First-principles data

## platinum telluride (PtTe2) (Pnnm)
MACE-MPA-0 (machine-learned potential) results
atomic volume: 26 Å³ per atom
experiment: PtTe2 (P-3m1): volume = 24.43 Å³/atom (diffraction)

## AlB2PAs2 (Imm2)
evGW0@r2SCAN results
theoretical direct band gap: 2.110 eV

## sodium selenide (NaSe) (C2/m), in the NaS lattice
DFT (PBEsol) results
remark: without LO-TO splitting
top zone-centre optical mode: 283 cm-1

## hafnium niobium carbide (HfNbC2) (P4/mmm)
PET-OMAD-S (machine-learned potential) results
isotropic shear modulus μ (Hill approximation): 160.0 GPa
Young's modulus (Voigt–Reuss–Hill average): 396.6 GPa
elastic stiffness constant C11: 460.4 GPa
elastic stiffness constant C12: 203.3 GPa
elastic stiffness constant C13: 95.73 GPa
elastic stiffness constant C33: 573.6 GPa

## indium telluride (InTe) (R3m)
PBEsol on HSE06 bands + SOC results
300 K electron mobility averaged over x, y and z: 987.0 cm² V⁻¹ s⁻¹
μe in the basal plane at room temperature: 855.6 cm² V⁻¹ s⁻¹
electron mobility (∥ c, 300 K): 1250 cm² V⁻¹ s⁻¹
average electron mobility in the strained plane at room temperature: 855.6 cm² V⁻¹ s⁻¹
mobility of electrons along the normal to the strained plane at room temperature: 1250 cm² V⁻¹ s⁻¹
one-third of the trace of the hole mobility tensor at room temperature: 345.5 cm² V⁻¹ s⁻¹
experiment: InTe (I4/mcm): hole mobility = 150 cm²/(V s)

## AgSbSe (Pmn2_1)
PET-OMat-S (machine-learned potential) results
remark: without LO-TO splitting
top zone-centre optical mode: 192 cm-1

## lead cadmium selenide (Pb5CdSe6) (C2/m)
DFT (PBEsol) results
remark: doubtful
static dielectric constant κ: 107

## rubidium scandium telluride (RbScTe2) (P6_3/mmc)
r2SCAN meta-GGA results
crystallographic density Dx: 4.656 g/cm³
nearest-neighbor distance averaged over all atoms: 3.136 angstrom
lattice parameter along the a axis: 4.331 angstrom
length of lattice vector c: 16.93 angstrom
mean Sc-site bond distance (CN = 6): 2.973 angstrom

## tin lead sulfide (SnPbS4) (P3m1), SL with (m, n) = (1, 1)
r2SCAN+D3(BJ) results
maximum zone-centre phonon frequency ω_max of the modelled cell: 338.2 cm-1

## B19 TiPd (Pmma), ε_biax = +1.2% in the (100) plane
DFT-LDA results
electronic density of states near the Fermi level (within about 0.2 eV): 1.176 states/eV per atom
mean Fermi velocity ⟨vF⟩: 2.901 10⁵ m/s
energy relative to the unstrained structure: 3.210 meV per atom
mean biaxial stress (tension positive): 3.008 GPa

## titanium tin carbide (Ti2Sn3C5) (P3m1)
WC results
remark: doubtful: it includes the strain energy of another functional's geometry
formation energy from the elements: 0.4 eV atom⁻¹

## BaSrAsI (R3m), -1.6% biaxial strain in the (11-20) plane
MACE-MPA-0 (machine-learned potential) results
remark: without LO-TO splitting
top zone-centre optical mode: 141 cm-1

## barium magnesium silver silicide (BaMgAg2Si) (I-4m2), in the BaMgAg2Al lattice
AM05 results
electronic density of states near the Fermi level (within about 0.2 eV): 0.459 states/eV per atom

## V4ZnGeC2 (P-6m2)
HSE06 hybrid DFT results
remark: doubtful: it includes the strain energy of another functional's geometry
formation energy from the elements: -0.5 eV atom⁻¹

## strontium hafnium oxide (SrHfO3) (C2/m)
SevenNet-0+D3(BJ) (machine-learned potential) results
atomic volume: 15 Å³ per atom

## Pb5SSe3Te (R3m)
AM05 results
remark: doubtful: it includes the strain energy of another functional's geometry
formation energy from the elements: -0.5 eV atom⁻¹

## Pd-Pt-Bi compound PdPt2Bi2 (R-3m)
PET-OMat-S (machine-learned potential) results
isotropic shear modulus μ (Hill approximation): 22.50 GPa
Young's modulus (Voigt–Reuss–Hill average): 63.12 GPa
elastic stiffness constant C11: 135.8 GPa
elastic stiffness constant C12: 106.9 GPa
elastic stiffness constant C13: 85.95 GPa
elastic stiffness constant C33: 142.4 GPa

## Sc2TiN3 (I4/mmm)
SevenNet-l3i5 (machine-learned potential) results
formation energy from the elements: -1.9 eV atom⁻¹

## BaRuSb (P4/nmm)
DFT (PBEsol) results
atomic volume: 27 Å³ per atom

## Mg2C3 (C2/m), +3% biaxial strain in the (100) plane, other dimensions held
HISS results
remark: without LO-TO splitting
top zone-centre optical mode: 1728 cm-1

## CdZnS2 (P-4m2), +1.6% uniaxial strain along [001], other dimensions held
DSH results
theoretical electronic band gap: 2.9 eV

## LuAlCO (P6_3mc)
DFT (PBEsol) results
bulk modulus B0: 170 GPa

## Sr2SbBr (P4/mmm)
HSE06 hybrid DFT results
theoretical electronic band gap: 0.7 eV

## Sr3Ga3Ge2SbO14 (P321), ε_biax = +1.5% in the (0001) plane
r2SCAN meta-GGA results
energy relative to the unstrained structure: 3.146 meV per atom
mean biaxial stress (tension positive): 2.419 GPa

## Nb-Co-Ga compound NbCo4Ga (F-43m)
HSE06 hybrid DFT results
bulk modulus B0: 244 GPa

## W2ZnS4 (Fd-3m)
r2SCAN meta-GGA results
electronic density of states near the Fermi level (within about 0.4 eV): 0.564 states/eV per atom

## A7 Sb
rVV10 results
theoretical electronic band gap: 0.0 eV
experiment: Sb (amorphous): band gap = 0.1 eV

## NaFeO6Cl (P312)
LDA+U results
maximum spin magnetic moment on a single atom: 1.935 μB

## Zn3Cd (R-3m), on the lattice of Zn3In
r2SCAN meta-GGA results
nearest-neighbor distance averaged over all atoms: 2.713 angstrom
mean Cd-site bond distance (CN = 12): 3.001 angstrom

## niobium oxide (NbO) (Pm-3m)
SevenNet-0 (machine-learned potential) results
lowest ω_opt(Γ) (< 0 if imaginary): 56.66 cm-1

## Al4Se4BrClI2 (P1)
HSE06+D3(BJ) results
remark: doubtful
hole effective mass (harmonic mean over directions): 0.636 m_e

## platinum oxide (PtO2) (P-3m1), in the NiO2 lattice
DD-PBE0 results
theoretical electronic band gap: 3.0 eV
experiment: PtO2 (P-3m1): band gap = 1.3 eV (film, optical)